MgAgPS2O2 (No. 5) | DD-RSH-CAM | calculated direct band gap 5.659 eV
Rh7Au (No. 225) | HSE12 | average DOS within approximately ±0.2 eV of the Fermi level 0.909 states/eV per atom | shear modulus (VRH average) 120.2 GPa | aggregate Young's modulus Y (VRH) 314.0 GPa | elastic tensor component C11 407.8 GPa | elastic tensor component C12 200.5 GPa | elastic tensor component C44 132.7 GPa
WPbF6 (No. 148) | PBEsol | average DOS within approximately ±0.2 eV of the Fermi level 1.772 states/eV per atom
Pb4MgS4Se (No. 160) | PBEsol (remark: doubtful: the gap is so narrow that the bands may be inverted) | harmonic average of the effective mass of holes over crystal directions 0.136 mₑ
SC16 gallium(III) arsenide, -3% uniaxial strain parallel to [111] | PBEsol | volume 20 A^3/atom; vs experimental value: unstrained GaAs (F-43m): volume 22.59 Å³/atom (diffraction)
Sn2HfSiO8 (No. 47) | r2SCAN | calculated band gap 2.6 eV
AuPt5 (No. 123) | HSE06 | volume 16 A^3/atom
TiZrSrBaO6 (No. 99) | LAK | calculated band gap 2.5 eV
SO2 (Aea2), at 2 GPa | HSE06+D3 | volume 16 A^3/atom; vs experimental value: SO2 (Aea2) at ambient pressure: volume 18.45 Å³/atom (143 K, diffraction)
NiOF3 (No. 12), -2.4% uniaxial strain parallel to [010] | rVV10 | net magnetization 0.4 Bohr magnetons per atom
Ga2Pt4TaSc (No. 187) | N12 (remark: doubtful: it includes the strain energy of another functional's geometry) | formation energy per atom -0.8 eV/atom
urea phase IV (CH4N2O), under 0.5 GPa | TASK | harmonic average of the effective mass of holes over crystal directions 3.629 mₑ
Y3AlTe6 (R-3), at 4 GPa | evGW@r2SCAN | calculated band gap 0.9 eV
C17H10FN3O2 (P-1) | rVV10 | lowest zone-center optical phonon frequency (negative if imaginary) 32.86 cm⁻¹
FeCu3S4 (No. 121) | TM | average DOS within approximately ±0.2 eV of the Fermi level 0.470 states/eV per atom | electron spin polarization in an energy window around EF 58.31 % | largest atomic spin magnetic moment 2.756 Bohr magnetons
ZrCrW (P-4m2) | PET-OMat-S (machine-learned potential) | shear modulus (VRH average) 71.05 GPa | aggregate Young's modulus Y (VRH) 188.4 GPa | elastic tensor component C11 289.2 GPa | elastic tensor component C12 118.2 GPa | elastic tensor component C13 138.9 GPa | elastic tensor component C33 253.5 GPa
SnMg5S5Se (No. 6) | HSE06 | calculated band gap 1.6 eV
ScCuOTe (No. 129) | r2SCAN | mass per unit volume 6.201 g/cc | average nearest-neighbor distance 2.389 Å | unit-cell parameter a 3.801 Å | length of lattice vector c 9.346 Å | ⟨d⟩ from the Sc site to its 4 NNs 2.128 Å
Sn5S2Se2Te (R3m), -0.8% biaxial strain in the (10-10) plane | GAM | strain energy per atom 0.391 meV per atom | average in-plane normal stress (+ tensile, − compressive) -0.213 GPa
AlLiCu4 (No. 12), +1% uniaxial strain parallel to [001] | HSE06 | volume 13 A^3/atom
CaSr2B6O12 (No. 148), lattice fixed to that of Ba2CaB6O12 | r2SCANh | strong optical absorption onset E_onset at 10 μm⁻¹ 8.041 eV | reflectance R at λ = 589 nm 5.472 % | refractive index at 589 nm 1.611 | optical extinction coefficient at a wavelength of 589 nm 0.000 | refractive index at 193 nm 1.811 | optical extinction coefficient at a wavelength of 193 nm 0.000
Ta6ZrC7 (No. 12), under biaxial strain of +1% in the (001) plane | r2SCAN | unit-cell parameter a 14.00 Å | b lattice parameter 3.211 Å | length of lattice vector c 7.761 Å | mass per unit volume 12.96 g/cc | average nearest-neighbor distance 2.236 Å | shortest center-to-vertex distance in the Zr coordination polyhedron 2.305 Å
MoNb2Se6 (No. 12) | OFR2 (remark: doubtful: it includes the strain energy of another functional's geometry) | formation energy per atom -0.8 eV/atom
BiGaSe2 (No. 166) | r2SCAN | mass per unit volume 6.880 g/cc | average nearest-neighbor distance 2.976 Å | unit-cell parameter a 4.211 Å | length of lattice vector c 20.59 Å | ⟨d⟩ from the Se site to its 6 NNs 2.976 Å